In the lab, GdPt2 (Fd-3m) shows a volume of 18.54 Å³/atom (diffraction). According to AM05, GdPt2 (space group Fd-3m) has a V/N of 18 Å^3/atom.